PbF$_2$ (lead fluoride) [P6$_3$/mmc] / HSE / calculated least direct gap: 5.61 eV [expt.: PbF2 (cubic, Fm-3m): band gap = 5.0 eV]
LiSn [R$\bar{3}$] / r²SCAN / calculated least direct gap: 0.30 eV
SiClF$_3$ (chlorotrifluorosilane) [P2$_1$] / r2SCAN+rVV10 / calculated least direct gap: 7.16 eV
CsGaI$_4$ (cesium tetraiodogallate) [F$\bar{4}$3m] / HSE / calculated least direct gap: 2.93 eV
Rb$_3$Au$_3$As$_2$ [R$\bar{3}$m] / HSE / calculated least direct gap: 1.89 eV
Na$_2$CoO$_3$ [Cmc2$_1$] / r²SCAN / calculated least direct gap: 1.16 eV
CsPb$_2$BrF$_4$ [P$\bar{3}$m1] / HSE / calculated least direct gap: 4.36 eV / density: 5.97 g/cm³ / energy above competing phases: 70 meV/atom
TlBF$_4$ (thallium tetrafluoroborate) [F$\bar{4}$3m] / HSE / calculated least direct gap: 7.34 eV
CsLaF$_4$ [P4/mmm] / HSE / calculated least direct gap: 8.22 eV
Li$_3$BeO(PO$_4$) [Pna2$_1$] / r²SCAN / calculated least direct gap: 6.46 eV
ScVO$_4$ (scandium vanadate) [Cmcm] / HSE / calculated least direct gap: 4.64 eV [expt.: ScVO4 (I41/amd): optical gap = 3.49 eV (77 K, lowest band of the luminescence excitation spectrum)]
CsSnICl2 [P4/mbm] / HSE / calculated least direct gap: 1.09 eV / density: 3.89 g/cm³ / energy above competing phases: 33 meV/atom
ZnBe$_2$MoN$_4$ [Pc] / HSE / calculated least direct gap: 3.22 eV
cubic cesium tin bromide / HSE / calculated least direct gap: 0.87 eV
Cs$_3$TlF$_6$ [Fm$\bar{3}$m] / HSE / calculated least direct gap: 6.07 eV / density: 4.85 g/cm³ / energy above competing phases: 28 meV/atom
Cs2AgCuO2 [P21/c] / HSE / calculated least direct gap: 2.44 eV
Li$_2$RuH$_8$ [I$\bar{4}$2m] / r2SCAN+rVV10 / calculated least direct gap: 4.33 eV
K6Te5 [R-3] / GGA-PBE / calculated least direct gap: 1.17 eV
BaSiH$_3$ [C2/m] / HSE / calculated least direct gap: 1.71 eV / density: 3.28 g/cm³
AuAlO2 [R-3m] / HSE / calculated least direct gap: 2.67 eV
NbI4Cl [I4] / HSE / calculated least direct gap: 1.66 eV
AuNbI$_6$ [P$\bar{3}$1c] / HSE / calculated least direct gap: 0.45 eV
KPb2F5 [I4/mcm] / GGA-PBE / calculated least direct gap: 4.03 eV
Tl$_2$CrCl$_4$ [Cmce] / r2SCAN+U / calculated least direct gap: 1.36 eV